Task: estimate the r²SCAN result for tantalum zinc tin carbide (Ta4ZnSnC2) (P-6m2).
Answer: volume 15.0 A^3/atom

Task: estimate the r²SCAN result for ordered Sn0.5Ge0.5 (F-43m).
Answer: volume 28.8 A^3/atom

Q: What does PBEsol give for lanthanum iron aluminum oxide (La2FeAlO6) (Fm-3m)?
A: The volume is 11.1 A^3/atom.

Task: estimate the PBEsol result for La4O3 (I4/mmm).
Answer: volume 19.1 A^3/atom

Task: estimate the r²SCAN result for ruthenium cobalt nickel silicide (RuCo2Ni2Si10) (R3m) (at 6 GPa).
Answer: volume 12.7 A^3/atom

Task: estimate the r²SCAN result for TiMoCN (R3m) (at 9 GPa).
Answer: volume 9.8 A^3/atom

Q: What does LDA give for ordered ScSe0.2Te0.8 (R-3m)?
A: The volume is 22.9 A^3/atom.

Task: estimate the LDA result for YCo2As2 (I4/mmm).
Answer: volume 14.8 A^3/atom

Q: What does r2SCAN+rVV10 give for calcium silver tin arsenide (Ca3Ag2Sn2As4) (P-3m1) (+0.5% biaxial strain in the (0001) plane)?
A: The volume is 25.4 A^3/atom.

Task: estimate the r²SCAN result for CoNi3SiGe (P3m1) (at 9 GPa).
Answer: volume 10.6 A^3/atom

Task: estimate the r2SCAN+D3(BJ)-ATM result for Pd5Ag (C2/m) (+2% biaxial strain in the (001) plane).
Answer: volume 15.5 A^3/atom

Task: estimate the r²SCAN result for TaWMo4CoIr (Pmm2).
Answer: volume 15.3 A^3/atom

Task: estimate the r²SCAN result for intermetallic Fe4NiGa2 (R-3m) (+0.75% biaxial strain in the (0001) plane).
Answer: volume 12.1 A^3/atom

Q: What does rVV10 give for C6Al2Cl10N2S4 (P-1) (at 4.5 GPa)?
A: The volume is 18.1 A^3/atom.
Experiment gives C6Al2Cl10N2S4 (P-1) at ambient pressure a volume of 22.63 Å³/atom (293 K, diffraction).

Task: estimate the PET-OMat-S (machine-learned potential) result for manganese tetraboride (Immm).
Answer: volume 7.3 A^3/atom
Experimentally, MnB4 (C2/m) has a volume of 7.33 Å³/atom (diffraction).

Task: estimate the PET-OMAD-S (machine-learned potential) result for intermetallic La2Pd3CuIn4 (P-4m2).
Answer: volume 22.2 A^3/atom

Q: What does r²SCAN give for tantalum niobium oxide (TaNbO5) (Pm) (+1.6% biaxial strain in the (001) plane)?
A: The volume is 14.1 A^3/atom.

Task: estimate the r²SCAN result for intermetallic AlNi5 (Cmmm) (remark: doubtful).
Answer: volume 10.8 A^3/atom

Q: What does MACE-MPA-0 (machine-learned potential) give for TaNb3P4 (P21/m) (at 3 GPa)?
A: The volume is 15.8 A^3/atom.

Task: estimate the r2SCAN+D4 result for AgAl3P2Se2 (P-4m2).
Answer: volume 22.2 A^3/atom

Task: estimate the r²SCAN result for CsRbLi2Te2 (P4mm).
Answer: volume 34.4 A^3/atom

Task: estimate the PET-OMat-S (machine-learned potential) result for intermetallic MnTaMoIr (P4/nmm).
Answer: volume 15.4 A^3/atom

Task: estimate the PET-MAD-S 1.6 (machine-learned potential) result for ZrMoCN (R3m) (at 3 GPa).
Answer: volume 11.2 A^3/atom

Task: estimate the r²SCAN result for ordered NaInAs0.75P0.25 (P1).
Answer: volume 26.5 A^3/atom

Task: estimate the N12 result for intermetallic SrTiIrAl (F-43m).
Answer: volume 17.9 A^3/atom

Q: What does PET-MAD-S 1.6 (machine-learned potential) give for TaSiC2 (P3m1) (-1.6% biaxial strain in the (0001) plane)?
A: The volume is 12.0 A^3/atom.

Q: What does PBEsol give for Ti4CrS4 (I4/m)?
A: The volume is 15.2 A^3/atom.

Q: What does r²SCAN give for intermetallic LaAuCuGa2 (P4/nmm) (+1% biaxial strain in the (001) plane)?
A: The volume is 19.6 A^3/atom.

Task: estimate the LDA result for Na2InBO4 (I-4).
Answer: volume 11.4 A^3/atom

Q: What does PBEsol give for strontium manganese nitride (Sr3MnN3) (Cmcm)?
A: The volume is 17.4 A^3/atom.

Q: What does PBEsol give for AgPSe (Pnma) (+1.6% biaxial strain in the (001) plane)?
A: The volume is 22.3 A^3/atom.

Task: estimate the HSE12 result for cesium silver gold selenide (Cs2AgAuSe2) (P-6m2).
Answer: volume 32.4 A^3/atom